r2SCAN+rVV10 gives thallium selenite (space group Cm) (remark: without LO-TO splitting) a highest zone-center phonon frequency of 794 cm⁻¹. r²SCAN gives RaBaI2F2 (space group P4mm) an electronic permittivity of 3.44, a lowest optical vibration of 61 cm⁻¹ and a top vibration frequency of 293 cm⁻¹. PBE predicts that Ti3IrN (space group I4/mcm) has a spin polarisation of the current, negative for the minority spin of 0.0 % and a ratio of the highest to the middle plasma frequency of 1.2. r2SCAN+rVV10 gives Y3Pd2Si3 (space group Cmcm) a formation energy of -1.02 eV per atom. r2SCAN+D4 predicts that ZrGeTe4 (space group Cmc21) has a mean electron effective mass of 0.43 electron masses. r²SCAN gives Li2AuSn2 (space group I41/amd) a highest vibration at Γ, without the longitudinal shift of 329 cm⁻¹, a lowest optical vibration of 50 cm⁻¹ and a root-mean-square frequency of the vibrations of 189 cm⁻¹. r²SCAN gives Ti4CoGa5 (space group P4/mmm) a formation energy of -0.45 eV per atom. rev-vdW-DF2 predicts that LiBrO3·H2O (space group P1) has a density of 2.71 g/cm³. LDA predicts that ZrRu2Be (space group Fm-3m) has a density of 9.21 g/cm³ and a states at Fermi level of 0.99 per eV per atom. r2SCAN+rVV10 gives ZrSnO3 (space group R3m) a calculated least direct gap of 3.12 eV. r2SCAN+rVV10 predicts that cotunnite-type CaCl2 (space group Pnma) has a density of 2.72 g/cm³, an energy above competing phases of 33 meV/atom and a cohesive energy of 4.39 eV/atom. In the lab, CaCl2 (C35, Pnnm) shows a density of 2.152 g/cm³. In the lab, CaCl2 (Pnnm) shows a cohesive energy of 290.7 kcal/mol. HSE06 gives LiZnSb (space group F-43m) an electronic permittivity of 11.76, a lowest optical vibration at Γ of 151 cm⁻¹ and a highest vibration at Γ, with the longitudinal shift of 310 cm⁻¹. r2SCAN, of the electrons alone, at long wavelengths predicts that Ta3O7F (space group Pmma) has a birefringence of 0.391 and a refractive index of 2.137. a learned potential, Reuss's bound at 300 K, on a structure that the potential relaxed and DFT didn't gives ScPdSn (space group P-62c) a Reuss bulk modulus at 300 K by a learned potential of 111 GPa. r²SCAN predicts that Be(N3)Cl (space group P2/c) has a density of 1.88 g/cm³, an energy above competing phases of 310 meV/atom and a cohesive energy of 4.29 eV/atom. r2SCAN+D4 gives HgIF (space group Pmmn) a formation energy of -0.98 eV per atom. HSE06 predicts that CaSnO3 (space group R-3) has a calculated least direct gap of 5.06 eV. r2SCAN+D4 predicts that tetragonal scheelite bismuth vanadate has a density of 7.12 g/cm³ and an energy above competing phases of -72 meV/atom. Experiment gives BiVO4 (pucherite, Pbcn) a density of 6.63 g/cm³ (calculated from unit cell, X-ray). r2SCAN+rVV10 predicts that Ag2ZrBr6 (space group R-3) has a largest Brillouin figure n⁷p²/ρv of 1390 10⁻⁹ m² s/kg, a change of the mean refractive index with pressure of 65.41 10⁻³ per GPa, a largest stress-optic coefficient of 41.26 per TPa and a largest acousto-optic figure of merit for longitudinal sound of 267.58 10⁻¹⁵ s³/kg. PBEsol predicts that SrPd2Ga (space group R-3m) has a density of 7.18 g/cm³ and a states at Fermi level of 0.49 per eV per atom. r²SCAN gives BaAg5 (space group P6/mmm) a volume of 22.7 Å³ per atom. Experimentally, it has a volume of 21.94 Å³/atom (diffraction). r²SCAN predicts that LaSn2 (space group Cmmm) has a resistivity at 300 K of 37.7 μΩ cm. r2SCAN+rVV10 predicts that defect chalcopyrite zinc gallium selenide (space group I-4) has a volume of 23.7 Å³ per atom. r²SCAN predicts that MoOsB4 (space group P-6m2) has a formation energy of -0.31 eV per atom.